{"formula": "Sc4InC2Pb", "sg": "#187", "xc": "HSE06", "minimum optical phonon frequency ω_min at the Γ point (imaginary modes negative) [cm⁻¹]": 49.98}
{"formula": "Sn2CrTe2F2", "sg": "#115", "xc": "r²SCAN", "remark": "not the ground state", "volume [Å³ per atom]": 23.3}
{"formula": "Cd2Pb4I11Br", "sg": "#6", "xc": "r2SCAN+rVV10", "bulk modulus B [GPa]": 16}
{"formula": "double perovskite Ca3WO6", "case": "under 3 GPa pressure", "measured": "Ca3WO6 (P21/c) at ambient pressure: band gap = 3.6 eV (powder, diffuse reflectance)", "xc": "HSE06", "calculated bandgap [eV]": 4.76}
{"formula": "Nb2Mo2CN3", "sg": "#156", "case": "under 3 GPa pressure", "xc": "GGA-PBEsol", "volume [Å³ per atom]": 10.3}
{"formula": "ordered GeSe0.25Te0.75", "sg": "#6", "case": "+1.6% strain applied along the [100] axis", "xc": "LDA", "volume [Å³ per atom]": 24.7}
{"formula": "intermetallic VIrCoNi", "sg": "#47", "xc": "r²SCAN", "remark": "doubtful", "net magnetization [Bohr magnetons per atom]": 0.21}
{"formula": "GaAl3AsSb3", "sg": "#156", "xc": "PET-OMAD-S (machine-learned potential)", "minimum optical phonon frequency ω_min at the Γ point (imaginary modes negative) [cm⁻¹]": 41.99}
{"formula": "Cd3SeTe2", "sg": "#71", "xc": "WC", "near-Fermi-level density of states (DOS, window half-width ≈ 0.2 eV) [states/eV per atom]": 0.385}
{"formula": "bismuth sulfide Bi3S4", "sg": "#166", "case": "(0001) biaxial strain, ε = +1.6%", "xc": "r2SCAN+D3(BJ)", "volume [Å³ per atom]": 26.4}
{"formula": "C20H20S2", "sg": "#2", "case": "under 2 GPa pressure", "xc": "rMGGAC", "calculated bandgap [eV]": 2.82}
{"formula": "InGa4NAs4", "sg": "#160", "xc": "GFN1-xTB (tight binding)", "volume [Å³ per atom]": 21.6}
{"formula": "Ba4Pt", "sg": "Pm-3m", "case": "-0.75% biaxial strain in the (001) plane", "xc": "GGA-PBEsol", "near-Fermi-level density of states (DOS, window half-width ≈ 0.2 eV) [states/eV per atom]": 0.756, "strain energy E_s [meV per atom]": 0.737, "average in-plane stress (tensile positive) [GPa]": -0.334}
{"formula": "intermetallic Sr2PtPd3Ga4", "sg": "#115", "xc": "GGA-PBEsol", "formation energy from the elements [eV per atom]": -0.75}
{"formula": "barium strontium zirconium oxide BaSrZr2O6", "sg": "#44", "xc": "r²SCAN", "volume [Å³ per atom]": 14.4}
{"formula": "W2Ru5Ir", "sg": "Amm2", "xc": "MACE-MPA-0 (machine-learned potential)", "volume [Å³ per atom]": 14.5}